Simulation summary

* Al2PAs (No. 160), -1.5% strain applied along the [0001] axis: DFT (LDA) harmonic average of the effective mass of holes over crystal directions 0.287 m₀, strain energy per atom 2.150 meV per atom, uniaxial normal stress (compression negative) -2.166 GPa
* LaOBiS2 (P4/nmm): HSE06@PBE calculated minimum direct band gap 1.268 eV; vs expt.: band gap 1.0 eV (tetragonal layered, CeOBiS2 type, powder, diffuse reflectance)
* PtNi3Al4 (Pm), +3% uniaxial strain along [010], other dimensions held: DFT-PBE near-Fermi-level density of states (DOS, window half-width ≈ 0.2 eV) 0.374 states/eV per atom, strain energy per atom 9.210 meV per atom, uniaxial normal stress (compression negative) 7.341 GPa
* AlAg2Ba (No. 166): PET-OMat-S (machine-learned potential) formation enthalpy -0.3 eV atom⁻¹
* CsCdBr3 (P63/mmc), +0.5% uniaxial strain along [0001]: PBE0 calculated band gap 4.7 eV; vs expt.: unstrained CsCdBr3 (P63/mmc): optical gap 4.1 eV (experimental value quoted from earlier work)
* Al2YLaO6 (No. 155), +1% equibiaxial strain in (0001): DFT-PBE strain energy per atom 2.702 meV per atom, average of the two in-plane principal stresses (tension taken as positive) 4.271 GPa
* AlGa2As3 (No. 119): PET-OMAD-S (machine-learned potential) mean atomic volume 23 Å^3/atom
* Cu3Co3FeCr (No. 115): DFT-PBEsol net spin moment 0.8 μB/atom
* Rb4NiAu6Si2 (R-3m): DFT-PBE mean atomic volume 26 Å^3/atom
* IrNi7Si4 (P-3m1): DFT-PBE formation enthalpy -0.5 eV atom⁻¹
* delta-AuSn (P63/mmc): DFT (r2SCAN) mean atomic volume 23 Å^3/atom; vs expt.: volume 22.35 Å³/atom (diffraction)
* GaN, -1% strain applied along the [0001] axis: DFT-PBEsol strain energy per atom 1.471 meV per atom
* Zr4GeSb7 (No. 6), +1.6% equibiaxial strain in (001): PET-MAD-S 1.6 (machine-learned potential) mean atomic volume 24 Å^3/atom
* SnTiSe4 (No. 164): DFT-PBE near-Fermi-level density of states (DOS, window half-width ≈ 0.2 eV) 0.203 states/eV per atom
* ZnCd3SeTe3 (No. 160): DFT-PBEsol formation enthalpy -0.4 eV atom⁻¹
* Ti6AlSb (P-6m2), at 7.5 GPa: rSCAN near-Fermi-level density of states (DOS, window half-width ≈ 0.2 eV) 0.924 states/eV per atom
* IrCo2 (Immm), +3% biaxial strain in the (010) plane: DFT-PBE mean atomic volume 12 Å^3/atom
* B1 YSe, -3% equibiaxial strain in (001): DFT-PBE near-Fermi-level density of states (DOS, window half-width ≈ 0.2 eV) 0.480 states/eV per atom, average Fermi velocity 8.435 10⁵ m/s, strain energy per atom 31.48 meV per atom, average of the two in-plane principal stresses (tension taken as positive) -7.627 GPa
* FeAl (Pm-3m), at 2.5 GPa: PBE+D2 net spin moment 0.3 μB/atom
* Pd: DFT (LDA) bulk modulus K 229 GPa; vs expt.: bulk modulus 193.1 GPa (fcc, 298 K, derived from single-crystal elastic constants)
* Ni2ThH2 (No. 191): SevenNet-0 (machine-learned potential) formation enthalpy -0.4 eV atom⁻¹
* AlGaN2 (No. 156): PW91 mean atomic volume 11 Å^3/atom
* Zr3Ag4Ge2 (P-62m): DFT (r2SCAN) near-Fermi-level density of states (DOS, window half-width ≈ 0.2 eV) 0.417 states/eV per atom
* cubic perovskite SnPbO3 (No. 221): DFT-PBE polycrystalline shear modulus in the Voigt-Reuss-Hill approximation 79.28 GPa, aggregate Young's modulus Y (VRH) 198.3 GPa, c11 238.7 GPa, c12 79.50 GPa, c44 79.06 GPa